TlSbPBr (R3m), (11-20) surface, 6.0 Å film by PBEsol → ionization potential (IP) 4.6 eV
rock salt PbSe(110) surface, t$_{film}$ = 17.5 Å by PBE (remark: doubtful: it includes the strain energy of another functional's geometry) → E$_{surf}$ 0.3 J m⁻²
NiPd (R-3m), (11-20) surface, 4.0 Å film by PBE → E$_{surf}$ 1.7 J m⁻²
AlSb (F-43m), (110) surface, 19.5 Å film by r2SCAN → ionization potential (IP) 5.1 eV; vs lab value: ionisation energy 5.22 eV ((110) face)
Sn$_2$SiGeO$_8$ (Immm, No. 71) by PBEsol → average ε$_∞$ 4.342, static refractive index n(0) averaged over directions 2.084
In$_4$CuAg (I422, No. 97), neutral Cu vacancy, 24 atoms/cell by LDA → density of states within about 0.4 eV of the Fermi energy 0.425 states/eV per atom
SnGeSSe(110) surface (Pmc2$_1$, No. 26), t$_{film}$ = 11.7 Å by PBEsol → mean nearest-neighbour distance 2.498 angstrom, film thickness t from the outermost nuclear positions 10.21 angstrom, shortest nearest-neighbor distance 2.349 angstrom
KAsF$_6$(11$\bar{2}$0) surface (R$\bar{3}$, No. 148), t$_{film}$ = 7.4 Å by r2SCAN → mean nearest-neighbour distance 1.868 angstrom, film thickness t from the outermost nuclear positions 6.369 angstrom, shortest nearest-neighbor distance 1.730 angstrom
WGeSi, (110)-oriented slab, ca. 9 Å thick by PBEsol → work function 4.5 eV
CeAl2 (Fd-3m), Sn substituting for Al, 1 in 16 by PBEsol → maximum local spin moment 0.629 μB
C54 TiSi$_2$ by PBEsol → cell volume per atom 14 Å³ per atom; vs lab value: volume 14.14 Å³/atom (diffraction)
TiSn2S3Se3 (R3), sheet, 2 layers by HSE06 (remark: doubtful) → ionization potential (IP) 6.6 eV
ZnHgCdSe$_3$(11$\bar{2}$0) surface (P3m1, No. 156), t$_{film}$ = 6.3 Å by HSE06 → calculated bandgap 2.2 eV
Al$_2$Ga$_2$SiO$_8$ (Cm, No. 8), N dopant on an O site (next to 2 Al and 1 Si), 6.25% N substitution by r2SCAN → lattice constant a 12.07 angstrom, b-axis lattice constant 2.913 angstrom, c-axis length 9.203 angstrom, mean dopant–neighbour distance over the 3 closest atoms 1.865 angstrom, volume change per atom 1.136 %
WMoSeTe3 (P21/m), sheet, 2 layers by rev-vdW-DF2 (remark: doubtful) → average electron effective mass 0.59 mₑ
AlYScN$_3$(11$\bar{2}$0) surface (P3m1, No. 156), t$_{film}$ = 7.9 Å by PBE → ionization potential (IP) 3.1 eV
Na$_3$SbO$_4$ (P2/c, No. 13), N dopant on an O site (5-fold site), 12.5% N substitution by r2SCAN → calculated largest eigenvalue gap in the neighborhood of the Fermi level 1.418 eV, calculated gap between the highest occupied and lowest unoccupied levels 1.418 eV
BiRuO3 (R3c), neutral O vacancy, 30-atom cell by PBE → density of states within about 0.4 eV of the Fermi energy 0.565 states/eV per atom
AlMg (R$\bar{3}$m, No. 166) by PBE → lattice constant a 3.060 angstrom, c-axis length 14.47 angstrom, theoretical density 2.177 g/cm³, mean nearest-neighbour distance 2.990 angstrom, shortest nearest-neighbor distance 2.990 angstrom
Ni$_3$CoSi$_8$ (R$\bar{3}$m, No. 166), As dopant on a Si site (site 3 of 4), 4.17% As substitution by PBE → lattice constant a 3.840 angstrom, c-axis length 37.67 angstrom, mean dopant–neighbour distance over the 4 closest atoms 2.399 angstrom, volume change per atom 1.273 %
TiWTeSe$_3$, free-standing 2D crystal by r2SCAN (remark: doubtful) → work function 5.2 eV
ZrTi3N4 (Cmmm) by rSCAN → density of states within about 0.4 eV of the Fermi energy 0.392 states/eV per atom
BaSrHf2O6 (P4/mmm) by MACE-MPA-0+D3(BJ) (machine-learned potential) → cell volume per atom 14 Å³ per atom
Ga$_2$InP$_3$(010) surface (Imm2, No. 44), t$_{film}$ = 17.7 Å by HSE06@PBE → electron affinity (EA) 4.2 eV
ZrGeSi(001) surface (C2/c, No. 15), t$_{film}$ = 11.3 Å by PBEsol → density of states within about 0.2 eV of the Fermi energy 0.480 states/eV per atom
γ-TeO2 (P212121) by PBE → lattice constant a 4.476 angstrom, b-axis lattice constant 5.111 angstrom, c-axis length 8.820 angstrom, theoretical density 5.253 g/cm³, mean nearest-neighbour distance 1.899 angstrom, shortest nearest-neighbor distance 1.881 angstrom; vs lab value: a = 4.351, b = 4.898, c = 8.576 Å (diffraction, on the paper's own axes); TeO2 (paratellurite, P41212): density 5.9 g/cm³ (single crystal, 293 K)
Nb$_3$TaBi$_2$Ge$_4$Sb$_2$ (I4mm, No. 107) by PBE+rVV10L → density of states within about 0.4 eV of the Fermi energy 0.302 states/eV per atom
δ′-Ti$_2$N, P dopant on a N site, site fraction 1/10 by PBEsol → lattice constant a 4.171 angstrom, c-axis length 8.846 angstrom, mean dopant–neighbour distance over the 6 closest atoms 2.251 angstrom, volume change per atom 3.960 %
CoYC$_2$(010) surface (Amm2, No. 38), t$_{film}$ = 9.0 Å by r2SCAN (remark: doubtful) → density of states within about 0.2 eV of the Fermi energy 0.310 states/eV per atom
rock salt VC(001) surface, t$_{film}$ = 10.3 Å by PET-OMat-S (machine-learned potential) → E$_{surf}$ 1.0 J m⁻²; vs lab value: VC (Fm-3m): mean surface energy 1.35 J/m²
AgLi, (001)-oriented slab, thickness ~9 Å, Pd replacing the outermost Ag atoms by PBE (remark: doubtful) → density of states within about 0.2 eV of the Fermi energy 0.275 states/eV per atom
Cu$_3$Ni(110) surface (Pmmm, No. 47), t$_{film}$ = 8.3 Å by PBE (remark: doubtful) → density of states within about 0.2 eV of the Fermi energy 0.615 states/eV per atom